DFT results

compound; symmetry; system; functional; remark; average volume per atom [A^3/atom]; measured
MnAgIn2Te4; No. 121; -1.5% biaxial strain in the (001) plane; PET-OMat-S (machine-learned potential); -; 34.9; -
C6H4BrNO; P21/c; at 6 GPa; rVV10; -; 9.5; C6H4BrNO (P21/c) at ambient pressure: volume = 12.52 Å³/atom (290 K, diffraction)
VW2Si6; No. 71; +0.8% uniaxial strain along [100]; DFT (PBEsol); -; 13.2; -
Cu2GeSSe2; Cmc21; -; PET-MAD-S 1.6 (machine-learned potential); -; 20.4; -
Au3CuInBi; P3m1; -; DFT (PBEsol); -; 20.0; -
HfZrTi2O8; Cm; -2.4% biaxial strain in the (001) plane; SevenNet-l3i5 (machine-learned potential); -; 13.0; -
Ba3La3LuO9; R3; -; DFT (r2SCAN); -; 18.9; -
SrCuInS3; No. 63; -1% uniaxial strain along [001]; DFT (PBEsol); -; 20.1; -
COTe; No. 160; -; SevenNet-l3i5+D3(BJ) (machine-learned potential); -; 26.5; -
YMgAl4; No. 216; -; DFT-LDA; -; 18.8; -
Mn3NP; No. 63; no spin; DFT (PBEsol); -; 9.7; -
MgGeN2; No. 166; -; DFT (PBEsol); -; 9.5; -
TiNi2Al5; No. 8; -; SevenNet-l3i5 (machine-learned potential); -; 14.1; -
AgCN; No. 160; +1% biaxial strain in the (11-20) plane; HSE06+D3; -; 20.4; -
ordered In0.5Ga0.5Te; No. 108; -; DFT (PBEsol); -; 28.7; -
CsVCl6; No. 12; -; HISS; -; 32.6; -
Au3Cu; P21/m; -; EAM (force field); -; 15.3; Au3Cu (Pm-3m): volume = 17.07 Å³/atom (diffraction)
SnHg3Se2Te2; No. 35; -; WC; doubtful: it relaxed to a cell whose proportions differ from the given one's by over 8%; 31.1; -
ordered Sc2Te0.5Se2.5; No. 5; +2.4% uniaxial strain along [100]; hybrid DFT (HSE06); -; 25.5; -
YReCo4; No. 216; -; DFT (r2SCAN); -; 13.8; -
Sr2SbI; R-3m; -; PET-OMat-S (machine-learned potential); -; 41.0; -
MgV5O12; C2; -1% uniaxial strain along [100]; DFT (PBEsol); -; 13.2; -
CsKZnPb; No. 40; -; PET-OMat-S (machine-learned potential); -; 43.1; -
IrRh2Pt12; I4/m; at 10 GPa; DFT (PBEsol); -; 14.3; -